SG4 predicts that AsB2N (P-4m2) (external pressure of 4 GPa) (remark: without LO-TO splitting) has a maximum zone-center phonon frequency (no LO-TO splitting) of 845 cm-1.

r²SCAN predicts that NOTa (C2/m) (-3% uniaxial strain parallel to [001]) (remark: without LO-TO splitting) has a maximum zone-center phonon frequency (no LO-TO splitting) of 972 cm-1. In experiments on unstrained NOTa (P21/c), the highest zone-centre phonon is 835 cm⁻¹ (powder, Raman at ambient conditions).

GFN1-xTB (tight binding) predicts that B1 indium(III) nitride (+1.5% uniaxial strain parallel to [110]) (remark: without LO-TO splitting) has a maximum zone-center phonon frequency (no LO-TO splitting) of 261 cm-1. Experiment gives InN (F-43m) a highest zone-centre phonon of 457 cm⁻¹ (film, Raman scattering).

DFT-LDA gives VIr intermetallic (Pm-3m) (remark: doubtful; without LO-TO splitting) a maximum zone-center phonon frequency (no LO-TO splitting) of 123 cm-1.

GGA-PBEsol gives europium hafnium zirconium phosphide (Eu2HfZrP4) (P2/m) (remark: not the ground state; without LO-TO splitting) a maximum zone-center phonon frequency (no LO-TO splitting) of 329 cm-1.

GGA-PBEsol gives CuGa2LiS2Se2 (C2) ((010) plane strained biaxially by +2.4%) (remark: without LO-TO splitting) a maximum zone-center phonon frequency (no LO-TO splitting) of 383 cm-1.

r²SCAN gives silver manganese lead telluride (Ag2MnPbTe4) (I-42m) (lattice parameters set to Ag2HgPbTe4 values) (remark: without LO-TO splitting) a maximum zone-center phonon frequency (no LO-TO splitting) of 188 cm-1.

HSE gives beta-tungsten monoboride (+0.5% uniaxial strain parallel to [001]) (remark: without LO-TO splitting) a maximum zone-center phonon frequency (no LO-TO splitting) of 659 cm-1.

MACE-MPA-0 (machine-learned potential) gives Hf3TiIn (Imm2) (+3% uniaxial strain along [100]) (remark: without LO-TO splitting) a maximum zone-center phonon frequency (no LO-TO splitting) of 167 cm-1.

r²SCAN predicts that Cl3PZn3 (Pm) (remark: without LO-TO splitting) has a maximum zone-center phonon frequency (no LO-TO splitting) of 413 cm-1.

HSE gives PdNi2AgSn2 intermetallic (Cmmm) ((100) plane strained biaxially by +2.4%, remaining dimensions unchanged) (remark: without LO-TO splitting) a maximum zone-center phonon frequency (no LO-TO splitting) of 214 cm-1.

CHGNet 0.3.0 (machine-learned potential) predicts that B20 PtAl (P213) (remark: without LO-TO splitting) has a maximum zone-center phonon frequency (no LO-TO splitting) of 282 cm-1.

r²SCAN gives scandium monotelluride (P63/mmc) ((0001) plane strained biaxially by +1.6%) (remark: without LO-TO splitting) a maximum zone-center phonon frequency (no LO-TO splitting) of 213 cm-1.

r²SCAN predicts that AsAu2Cs3KP (Pm) ((001) plane strained biaxially by +2%) (remark: without LO-TO splitting) has a maximum zone-center phonon frequency (no LO-TO splitting) of 287 cm-1.

r²SCAN gives TiRu2NiAl2 intermetallic (Cmmm) (remark: without LO-TO splitting) a maximum zone-center phonon frequency (no LO-TO splitting) of 359 cm-1.

r²SCAN+D3(BJ) predicts that wurtzite-derived zinc silicon nitride ((001) plane strained biaxially by +0.5%) (remark: without LO-TO splitting) has a maximum zone-center phonon frequency (no LO-TO splitting) of 951 cm-1.